formula, symmetry, theory, modulus of rigidity [GPa], Young's modulus E [GPa], experiment
BCN, P2/m, r2SCAN, 442, 967, -
V3Mn6C, I4/mmm, r2SCAN, 84, 202, -
Li2O, Fm-3m, r2SCAN, 76, 177, Young's modulus = 140 GPa (ceramic)
Na2RaSiO4, I-42m, r2SCAN, 35, 92, -
VSe, P63/mmc, r2SCAN+rVV10, 53, 132, -
cubic perovskite NaSbO3, -, r2SCAN, 120, 296, -
Pd3Te2, R32, r2SCAN, 33, 88, -
CaMg15Si8, R3m, r2SCAN, 42, 99, -
FeRh3Bi12, R-3, r2SCAN+rVV10, 38, 96, -
CoPd2H2, R-3m, r2SCAN, 55, 149, -
MnFeIn2O6, Pnma, r2SCAN+U, 74, 197, -
orthorhombic Bi2Se3, Pnma, r2SCAN+D4, 11, 29, "Bi2Se3 (R-3m): Young's modulus = 58.6 GPa (thin film on sapphire, approximate value)"
MgW2MoN6, P63/mmc, r2SCAN, 222, 541, -
Tl2Sb2S, R-3m, r2SCAN+rVV10, 14, 34, -
AgCuF3, P-1, r2SCAN+U, 19, 53, -
Cd4As2IF, I-42m, r2SCAN+rVV10, 13, 34, -
TaMn2Fe6, I41/amd, r2SCAN, 92, 234, -
Ba4Zr3Ti(BO3)8, R-3c, r2SCAN+rVV10, 36, 96, -
Fe2O3, P-31c, r2SCAN+U, 84, 217, "Fe2O3 (R-3c): Young's modulus = 228 GPa (298 K); Fe2O3 (trigonal, R-3c): shear modulus = 93 GPa (polycrystal, 293 K)"
Mn2CoB4, Pmmm, r2SCAN, 152, 370, -
CoAuO2, P63/mmc, r2SCAN, 75, 200, -
ramsdellite TiO2, Pnma, r2SCAN, 60, 147, "TiO2 (phase not stated): shear modulus = 115 GPa; TiO2 (tetragonal): Young's modulus = 287 GPa (polycrystal, 293 K)"
VCo4, I4/m, r2SCAN, 102, 261, -
MgNb2O4, Pnnm, r2SCAN, 123, 301, -